Simulation summary

MoAlB4 (space group Immm)
functional: r²SCAN
modulus of rigidity (G): 169 GPa
E-modulus: 416 GPa
Poisson's ratio (μ): 0.23
ρ: 5.38 g/cm³
bulk modulus (K): 250 GPa
A^U: 0.36

Y$_{6}$RhP$_{2}$Se$_{3}$ (space group C2/m)
functional: r²SCAN
modulus of rigidity (G): 47.3 GPa
E-modulus: 119 GPa
Poisson's ratio (μ): 0.26
ρ: 5.47 g/cm³
bulk modulus (K): 81.1 GPa
A^U: 0.47

VW$_{2}$ (space group Fmmm)
functional: r²SCAN
modulus of rigidity (G): 109 GPa
E-modulus: 289 GPa
Poisson's ratio (μ): 0.33
ρ: 15.4 g/cm³
bulk modulus (K): 276 GPa
A^U: 0.20

Ca$_{2}$Mg$_{2}$GeSi (space group P4mm)
functional: r²SCAN
modulus of rigidity (G): 39.6 GPa
E-modulus: 94.4 GPa
Poisson's ratio (μ): 0.19
ρ: 2.71 g/cm³
bulk modulus (K): 50.9 GPa
A^U: 0.16

SrCa$_{2}$WN$_{4}$ (space group Pmn2$_{1}$)
functional: r²SCAN
modulus of rigidity (G): 28.0 GPa
E-modulus: 75.7 GPa
Poisson's ratio (μ): 0.35
ρ: 4.83 g/cm³
bulk modulus (K): 76.3 GPa
A^U: 1.8

Ba$_{7}$As$_{4}$O (space group C2/m)
functional: r2SCAN+rVV10
modulus of rigidity (G): 14.2 GPa
E-modulus: 36.7 GPa
Poisson's ratio (μ): 0.29
ρ: 4.90 g/cm³
bulk modulus (K): 28.8 GPa
A^U: 1.3

Y2Cr2O7 (space group I41/a)
functional: r2SCAN+U
modulus of rigidity (G): 99.3 GPa
E-modulus: 257 GPa
Poisson's ratio (μ): 0.29
ρ: 5.32 g/cm³
bulk modulus (K): 209 GPa
A^U: 0.07

Nb$_{3}$W$_{2}$Mo$_{2}$ (space group R$\bar{3}$m)
functional: r²SCAN
modulus of rigidity (G): 92.2 GPa
E-modulus: 246 GPa
Poisson's ratio (μ): 0.33
ρ: 12 g/cm³
bulk modulus (K): 244 GPa
A^U: 0.49

CaYCo$_{4}$Ge$_{4}$ (space group P4/mmm)
functional: r²SCAN
modulus of rigidity (G): 74.7 GPa
E-modulus: 179 GPa
Poisson's ratio (μ): 0.20
ρ: 6.84 g/cm³
bulk modulus (K): 98.1 GPa
A^U: 0.08

SrLaPt2Ge4 (space group Amm2)
functional: r²SCAN
modulus of rigidity (G): 39.0 GPa
E-modulus: 103 GPa
Poisson's ratio (μ): 0.32
ρ: 8.78 g/cm³
bulk modulus (K): 92.1 GPa
A^U: 0.21

MnAgAu$_{4}$Al$_{2}$ (space group R$\bar{3}$m)
functional: r²SCAN
modulus of rigidity (G): 19.0 GPa
E-modulus: 54.3 GPa
Poisson's ratio (μ): 0.43
ρ: 12.7 g/cm³
bulk modulus (K): 131 GPa
A^U: 15

zinc gallium telluride (space group I$\bar{4}$2m)
functional: r2SCAN+rVV10
modulus of rigidity (G): 23.0 GPa
E-modulus: 57.7 GPa
Poisson's ratio (μ): 0.25
ρ: 5.67 g/cm³
bulk modulus (K): 38.7 GPa
A^U: 0.85
expt.: ZnGa2Te4 (alloy, I-42m): bulk modulus 39.8 GPa (295 K, diamond-anvil X-ray diffraction to 12.1 GPa); ZnGa2Te4 (phase not stated): density 5.67 g/cm³ (defect chalcopyrite structure uncertain)